Formula; Symmetry; System; Theory; Computed band gap [eV]; expt.
K2MgF2Cl2; I4/mmm; -; PBE0@PBE; 7.15; -
spinel Lu2CdSe4; -; (110) biaxial strain, ε = +0.5%; HSE06@PBE; 1.45; -
Sb3AsSe3; R3m; uniaxial [1-100] strain of +2.4%, laterally clamped; DFT (LDA); 0.82; -
delafossite ScCuO2; R-3m; at 4.5 GPa; r²SCANh; 3.29; ScCuO2 (3-layer polytype, R-3m) at ambient pressure: optical gap = 3.88 eV (powder, UV-vis absorption spectra)
Cu3NbSe3S; R3m; +2% (11-20) biaxial strain, out-of-plane dimension fixed; RPBE; 1.38; -
ordered TlCl0.5Br0.5; P4/mmm; -; DFT-PBEsol; 1.74; -
4H-SiC; -; (11-20) biaxial strain, ε = +1%; PBE0@PBE; 3.70; unstrained SiC (4H, P63mc): band gap = 3.23 eV (indirect)
LaCuS2; P21/c; +2% uniaxial strain along [010]; hybrid DFT (HSE06); 2.12; -
ordered MoS1.75Se0.25; P3m1; -; optB88-vdW; 0.61; -
ordered W0.5Mo0.5S2; P-6m2; uniaxial strain ε = +1% along [11-20]; PBE0; 2.02; unstrained W0.5Mo0.5S2 (alloy, P63/mmc): band gap = 1.4 eV (photoluminescence at ambient conditions)
CuPt-ordered GaAlAs2; R3m; -; HSE06@PBE; 1.36; -
VMo3Ge4Si4; Imm2; -; revTPSS; 0.00; -